First-principles data

Crystal	Space group	Case	lab value	Method	Remark	Result
ordered MoS₀.₅Te₀.₅Se	Pm, monoclinic	-	-	r2SCAN-L	doubtful: it includes the strain energy of another functional's geometry	heat of formation -0.61 eV atom⁻¹
As1 Sn3 Te2	-	(110)-oriented film, thickness t ≈ 12 Å (ordered-cell indices), Ti substitution at the outermost Sn sites	-	HSE	-	spin polarization near the Fermi level 13.25 %; maximum atom-resolved spin moment 1.436 μB
S1 Si1 Y2	I4₁/amd, tetragonal	-	-	r²SCAN	-	average volume per atom 23.3 Å3/atom
Y2NiGe	P21/m	(010) surface, 8.2 Å film	-	LDA	doubtful: it includes the strain energy of another functional's geometry	surface energy per unit area 1.49 J m⁻²
Pd2 Sr2 Zn3	C2/m, monoclinic	(110)-oriented surface, thickness t = 11.4 Å	-	GGA-PBEsol	-	surface energy per unit area 1.07 J m⁻²
rhombohedral BaBiO3	R-3	-	volume = 16.52 Å³/atom (diffraction)	GGA-PBEsol	-	average volume per atom 16.4 Å3/atom
Ga1 Sc1 Y1	P4/nmm, tetragonal	neutral Ga on the Sc site, 24-atom cell, μ_i = μ_i(pure element)	-	GAM	doubtful: it includes the strain energy of another functional's geometry	formation energy -0.79 eV
TeSe2	-	P substituting for Se in a sheet, 1 in 24	-	LDA	doubtful	total spin moment m_s of the cell 0.000 μB; maximum atom-resolved spin moment 0.000 μB
Ti2As	I4/mmm	(001) surface, 7.0 Å film	-	PBEsol+DMFT	-	largest paramagnetic-state d-shell local moment at long times 0.512 μB; maximum equal-time d-shell moment 1.730 μB; quasiparticle mass enhancement 1.476
Ca1 La2 P1	-	(112̄0)-oriented film, thickness t ≈ 8 Å (ordered-cell indices), Mg substitution at the outermost Ca sites	-	LDA	-	workfunction 2.90 eV
Y4Bi3	I-43d	-	-	r2SCAN+rVV10+SOC	-	electronic density of states near the Fermi level (within about 0.4 eV) 0.938 states/eV per atom
B2 RuAl	Pm-3m	Sc substituting for Ru, 1 in 16	-	GGA-PBEsol	-	electronic density of states near the Fermi level (within about 0.4 eV) 0.764 states/eV per atom
Ba3 Ga4 Ru4	I4̄2m, tetragonal	neutral O interstitial defect, 33-atom cell, μ_i = μ_i(pure element)	-	optPBE-vdW	doubtful: it includes the strain energy of another functional's geometry	formation energy -2.79 eV
Co2 Fe3 Rh1	P4/mmm, tetragonal	(110)-oriented surface, thickness t = 4.0 Å	-	HISS	-	electronic density of states near the Fermi level (within about 0.2 eV) 0.231 states/eV per atom; spin polarization near the Fermi level 28.43 %; maximum atom-resolved spin moment 3.487 μB
Y3AgZn2	P4/mmm	(110) surface, 5.0 Å film	-	GGA-PBEsol	-	electronic density of states near the Fermi level (within about 0.2 eV) 1.283 states/eV per atom
Sb2 Ti5 Zn1	I4/mcm, tetragonal	-	-	OFR2	-	electronic density of states near the Fermi level (within about 0.4 eV) 0.973 states/eV per atom
Ru1 Ti2	Cmcm, orthorhombic	(010)-oriented surface, thickness t = 13.2 Å	-	r2SCAN+SOC	-	electronic density of states near the Fermi level (within about 0.2 eV) 1.035 states/eV per atom
C15 LuRh₂	Fd3̄m, cubic	neutral N interstitial defect, 24-atom host supercell, Lu-rich regime	-	r2SCAN+SOC	-	formation energy 0.89 eV
O6 Sn1 Ta2	C2/m, monoclinic	(110)-oriented surface, thickness t = 14.1 Å	-	MACE-MPA-0 (machine-learned potential)	doubtful: the cells may differ in a second way, such as a distortion that only some of them made, so their differences needn't come from the stated change	surface energy per unit area 0.53 J m⁻²
Mg3S2Se	Immm	(010) surface, 10.6 Å film	-	HISS	-	ionization energy 5.95 eV
GdBiO4	C2/c	Sn substituting for Bi, 1 in 4	-	PET-OMat-S (machine-learned potential)	-	ΔE_sub -1.12 eV
CaCuAl	-	(100) film, about 14 Å thick (on the ordered crystal's own axes), with Pt for the outermost Cu	-	HSE	doubtful	electronic density of states near the Fermi level (within about 0.2 eV) 0.423 states/eV per atom
Au1 H1 S1	Aem2, orthorhombic	atomically thin sheet, 3L	-	rVV10	-	cleavage energy E_cl 0.44 J m⁻²
Pd1 Rh2 Zn3	P4/mmm, tetragonal	(110)-oriented surface, thickness t = 8.4 Å	-	HSE	-	workfunction 4.70 eV
Ta1 Te2	Cm, monoclinic	-	-	r2SCAN+D3(BJ)	-	electronic density of states near the Fermi level (within about 0.4 eV) 0.590 states/eV per atom
Pt7Cu	Fm-3m	Rh substituting for Cu, 1 in 4	-	HSE	doubtful	electronic density of states near the Fermi level (within about 0.4 eV) 0.981 states/eV per atom
O9 Rh1 Sr3 Ti2	P3̄m1, trigonal	substitutional vanadium on the Ti site, substituted fraction x = 1/6	-	v2-sregTM	-	electronic density of states near the Fermi level (within about 0.4 eV) 0.246 states/eV per atom; spin polarization near the Fermi level -34.59 %; total spin moment m_s of the cell 1.993 μB; maximum atom-resolved spin moment 0.386 μB
Nb3 Ta1 Ti1	C2/m, monoclinic	-	-	GGA-PBEsol	without LO-TO splitting	ω_max(Γ) 225 1/cm
Mo1 O5 Sr2	C2/m, monoclinic	-	-	HSE	-	calculated maximum gap around the Fermi energy 3.808 eV; calculated energy gap between occupied and unoccupied states 3.808 eV
Al5 Pd1	I4/mcm, tetragonal	substitutional Ga on the Al site (9-fold site), substituted fraction x = 1/40	-	BEEF-vdW	-	electronic density of states near the Fermi level (within about 0.4 eV) 0.286 states/eV per atom
Mo1 Se8 Ti2 Zr1	-	neutral Se vacancy (next to 1 Mo and 2 Ti) in a sheet, 24-atom cell, μ_i = μ_i(pure element)	-	HSE	doubtful: it includes the strain energy of another functional's geometry	formation energy 1.22 eV
Ge1 S2	Pc, monoclinic	substitutional Ir on the Ge site (site 5 of 6), substituted fraction x = 1/12	-	r²SCAN	-	total spin moment m_s of the cell 1 μB; maximum atom-resolved spin moment 0.386 μB